With GW (G0W0@PBEsol), we obtain for Al2Ga3InN6 (space group C222, no. 21) ((001) in-plane biaxial strain of -3%, no out-of-plane cell relaxation) a calculated smallest direct gap of 3.345 eV.
With rev-vdW-DF2, we obtain for ordered Ga0.5Sc0.5N (space group P-3m1, no. 164) a calculated smallest direct gap of 1.822 eV.
With DFT-LDA, we obtain for arsenopyrite-type IrN2 (+1% strain along the [010] axis, no transverse cell relaxation) a calculated smallest direct gap of 0.931 eV.
With rSCAN, we obtain for SnPbS3 (space group P4/mbm, no. 127) a calculated smallest direct gap of 0.759 eV. In the lab, SnPbS3 (orthorhombic, Pnma) shows a band gap of 1.05 eV.
With DFT (PBEsol), we obtain for Li2AgPSe4 (space group I-42m, no. 121) a calculated smallest direct gap of 1.501 eV.
Calculations on HgAu2SiS3Se (space group Cm, no. 8) with HSE06 hybrid DFT yield a calculated smallest direct gap of 1.566 eV and a median energy of the optical transitions of 5.953 eV.
Calculations on In4BNP4 (space group R3m, no. 160) (under uniaxial strain of -2.4% in the [0001] direction) with HSE06 hybrid DFT yield a calculated smallest direct gap of 0.343 eV.
With HSE06+D3(BJ), we obtain for C10H8Cl2F2N2Pt (space group P-1) (at 0.5 GPa) a calculated smallest direct gap of 3.699 eV.
With HSE06 hybrid DFT, we obtain for ordered Cs0.5Rb1.5PI5 (space group Pmm2, no. 25) a calculated smallest direct gap of 2.708 eV, a shear modulus (Hill average) of 4.33 GPa, a Young's modulus (Hill average) of 11.01 GPa, a Poisson's ratio (Hill average) of 0.271, a longitudinal speed of sound in a polycrystal of 1.907 km/s and a transverse speed of sound in a polycrystal of 1.068 km/s.
Calculations on ordered Na2AuI2.5Cl0.5 (space group C2/m, no. 12) with HSE06 hybrid DFT yield a calculated smallest direct gap of 2.288 eV and a hole mass (harmonic mean over directions) of 0.650 m_e.
With HSE06 hybrid DFT, we obtain for ordered Hg0.125Zn0.875S0.75Se0.25 (space group P3m1, no. 156) a calculated smallest direct gap of 2.042 eV and a median energy of the optical transitions of 7.032 eV.
With r2SCAN meta-GGA, we obtain for W2SO5 (space group P4mm, no. 99) (+3.6% [001]/[110] shear strain) a calculated smallest direct gap of 0.937 eV.
Calculations on C12H8AuN5O3 (space group C2) (+1.5% biaxial strain in the (001) plane, other dimensions held) with r²SCAN+D3(BJ) yield a calculated smallest direct gap of 1.511 eV.
With HSE06 hybrid DFT, we obtain for calcium titanate-type Al2MgO4 ((001) in-plane biaxial strain of +3.6%, no out-of-plane cell relaxation) a calculated smallest direct gap of 6.307 eV.
With GW (G0W0@r²SCAN), we obtain for AgCuSbO3 (space group Pc, no. 7) a calculated smallest direct gap of 2.031 eV.
Calculations on bcc SF6 (space group Im-3m) (at 6 GPa) with DFT-LDA yield a calculated smallest direct gap of 6.198 eV.
Calculations on InAlSb2 (space group P3m1) with SCAN yield a calculated smallest direct gap of 0.556 eV.
Calculations on C4H12Si (space group Pnma, no. 62) (pressure: 6 GPa) with non-SCC DFTB+LJ (tight binding) yield a calculated smallest direct gap of 13.30 eV.
With HSE06 hybrid DFT, we obtain for Na2CsAsSe4 (space group I-42m, no. 121) (at the lattice parameters of CsNa2SbSe4) a calculated smallest direct gap of 2.493 eV.
With HSE06@PBE, we obtain for ordered AgAl0.5Ga0.5Se2 (space group I-4, no. 82) ((001) biaxial strain, ε = +0.8%) a calculated smallest direct gap of 1.768 eV.
Calculations on C4H12I4N2 (space group P-1, no. 2) with HSE06+D3 yield a calculated smallest direct gap of 2.913 eV and a hole mass (harmonic mean over directions) of 1.353 m_e.
With HSE06 hybrid DFT, we obtain for ordered Hg0.25Zn0.75Se0.75Te0.25 (space group P3m1, no. 156) a calculated smallest direct gap of 0.243 eV.
Calculations on alpha-WO3 (space group P4/nmm, no. 129) with r²SCAN50 yield a calculated smallest direct gap of 4.727 eV. In the lab, WO3 (P21/c) shows a smallest direct gap of 3.5 eV (direct optical gap, photoelectrochemical).
With evGW@r²SCAN, we obtain for wurtzite ZnS (space group P63mc) (started as wurtzite) a calculated smallest direct gap of 4.021 eV. Experiment gives ZnS (P63mc) a band gap of 3.91 eV (2H, 2 K, gap at Gamma).
With evGW0@r²SCAN, we obtain for AlAgMgSe3 (space group Cm, no. 8) (under uniaxial strain of -1% in the [010] direction) a calculated smallest direct gap of 2.401 eV.
Calculations on PbHgSe2 (space group P3m1) with DFT-LDA yield a calculated smallest direct gap of 0.480 eV.
Calculations on C6F8O4 (space group P-1, no. 2) (+3% strain along the [100] axis, no transverse cell relaxation) with HSE06+D3 yield a calculated smallest direct gap of 4.580 eV.
With DD-PBE0, we obtain for C18H10Cl2O2S2 (space group P-1, no. 2) (under uniaxial strain of -1.5% in the [100] direction) a calculated smallest direct gap of 2.906 eV. When unstrained C18H10Cl2O2S2 (P-1) is measured, the optical gap is 2.08 eV (295 K, optical spectroscopy).
With GW (G0W0@HSE06), we obtain for Ag2Al2S3Te (space group C2) (+0.8% uniaxial strain along [001]) a calculated smallest direct gap of 3.048 eV.
Calculations on Sc2CF2 (space group R-3m, no. 166) with HSE06+D3(BJ) yield a calculated smallest direct gap of 2.353 eV and a hole mass (harmonic mean over directions) of 0.988 m_e.
With HSE06 hybrid DFT, we obtain for GeC (space group P3m1, no. 156) (pressure: 2 GPa) a calculated smallest direct gap of 4.345 eV.
With evGW0@r²SCAN, we obtain for HgCdAgBSe4 (space group I-4, no. 82) a calculated smallest direct gap of 0.768 eV.